- NiTcBr₆ (space group #162): r2SCAN+U+rVV10 average volume per atom 27.9 Å³/atom
- LaCo₂Ge (space group #194): r²SCAN average volume per atom 19.2 Å³/atom
- Pt2Al (space group Pmma): r²SCAN average volume per atom 14.6 Å³/atom
- Tl₂HfSe₃ (space group #11): r2SCAN+rVV10 average volume per atom 27.8 Å³/atom [experimental value: volume = 27.78 Å³/atom (296 K, diffraction)]
- C₂₂H₂₀Br₂N₄O₆S₂ (space group #2): r2SCAN+rVV10 average volume per atom 10.5 Å³/atom
- ZrPtSi₃ (space group #10): r²SCAN average volume per atom 16.7 Å³/atom
- La₆Ru₂RhPt (space group #146): r²SCAN average volume per atom 29.5 Å³/atom
- V₄Co₂Si₅ (space group #72): r²SCAN average volume per atom 12.1 Å³/atom
- Tl₂NpF₆ (space group #136): r2SCAN+U average volume per atom 23.1 Å³/atom
- Hf₂TaCo (space group #123): r²SCAN average volume per atom 18.0 Å³/atom
- Ca2Zn5Ga (space group Cmcm): r²SCAN average volume per atom 19.4 Å³/atom
- HfAgAu (space group I4mm): r²SCAN average volume per atom 18.4 Å³/atom
- Mn₁₂N₅ (space group #162): r²SCAN average volume per atom 11.5 Å³/atom
- MgHg₂F₆ (space group #136): r²SCAN average volume per atom 14.5 Å³/atom
- Cu₃HfTe₄ (space group #215): r2SCAN+rVV10 average volume per atom 25.9 Å³/atom
- Np(HPO₃)₂ (space group #12): r2SCAN+rVV10 average volume per atom 13.4 Å³/atom
- Pt7GaGe2Bi2 (space group I4/mmm): r²SCAN average volume per atom 19.5 Å³/atom
- Pt₃SnSb₅ (space group #10): r²SCAN average volume per atom 23.7 Å³/atom
- Be₂V₂O₇ (space group #15): r²SCAN average volume per atom 11.5 Å³/atom
- ScMgPd₁₄ (space group #123): r²SCAN average volume per atom 15.2 Å³/atom
- Zr₃Cu₄Sn₄ (space group #71): r²SCAN average volume per atom 18.6 Å³/atom
- Ag₅MgSbO₆ (space group #163): r²SCAN average volume per atom 13.3 Å³/atom
- BiRh₂O₅ (space group #62): r²SCAN average volume per atom 11.5 Å³/atom
- LaAu₂ZnGe (space group #119): r²SCAN average volume per atom 21.0 Å³/atom
- Pt3Sn (space group P63/mmc): r²SCAN average volume per atom 16.4 Å³/atom [experimental value: Pt3Sn (Pm-3m): volume = 16.00 Å³/atom (diffraction)]
- LaInGa (space group #156): r²SCAN average volume per atom 26.9 Å³/atom
- CuMn₂CrO₆ (space group #1): r2SCAN+U average volume per atom 9.9 Å³/atom
- AgSb5O13 (space group Cmcm): r²SCAN average volume per atom 12.8 Å³/atom
- SmCo₄B (space group #191): r²SCAN average volume per atom 12.5 Å³/atom
- Li₂Ag₂TiS₄ (space group #121): r²SCAN average volume per atom 21.1 Å³/atom
- Y₂PdCu₃Al₄ (space group #115): r²SCAN average volume per atom 17.4 Å³/atom
- Nb₄GaC₂ (space group #63): r²SCAN average volume per atom 13.9 Å³/atom